Computed values

crystal & symmetry & method & volume [Å³/atom] & measured \\
\hline
C15 Ir$_2$Sc & Fd$\bar{3}$m & r2SCAN & 16.6 & volume 16.53 Å³/atom (diffraction) \\